DFT results

Q: What does GFN1-xTB (tight binding) give for Mo3HfS8 (space group P-6m2) (remark: doubtful: it relaxed to a cell whose proportions differ from the given one's by over 8%)?
A: The lowest optical phonon at the zone centre (negative if imaginary) is 14.11 cm⁻¹.

Task: estimate the GGA-PBEsol result for ZnSiN2 (space group R3m) (-2.4% biaxial strain in the (0001) plane).
Answer: lowest optical phonon at the zone centre (negative if imaginary) 159.0 cm⁻¹

Task: estimate the rigid-ion Morse (force field) result for MgNi2O3 (space group P-3m1).
Answer: lowest optical phonon at the zone centre (negative if imaginary) 149.1 cm⁻¹

Q: What does GGA-PBE give for InGaTe2 (space group I4/mcm)?
A: The lowest optical phonon at the zone centre (negative if imaginary) is -47.21 cm⁻¹.

Task: estimate the rVV10 result for SnF2Br2 (space group Cmmm) (ε_biax = +2.4% in the (010) plane, all other strains zero).
Answer: lowest optical phonon at the zone centre (negative if imaginary) 43.13 cm⁻¹

Task: estimate the GGA-PBEsol result for In3GaPSb3 (space group Pmm2) (ε_biax = +2.25% in the (001) plane, all other strains zero).
Answer: lowest optical phonon at the zone centre (negative if imaginary) 37.99 cm⁻¹

Task: estimate the GGA-PBEsol result for CsNiCl3-type CsCdBr3 ([11-20]–[1-100] shear strain: +3.6%).
Answer: lowest optical phonon at the zone centre (negative if imaginary) 20.24 cm⁻¹, mean electronic relative permittivity 3.570 and long-wavelength refractive index (mean over directions) 1.889
In experiments on unstrained CsCdBr3 (P63/mmc), the refractive index is 1.76 (at 1000 nm, quoted in a review table).

Task: estimate the GGA-PBE result for Sc2AlN3 (space group I4/mmm) (-2.4% isotropic strain within the (110) plane).
Answer: lowest optical phonon at the zone centre (negative if imaginary) -135.5 cm⁻¹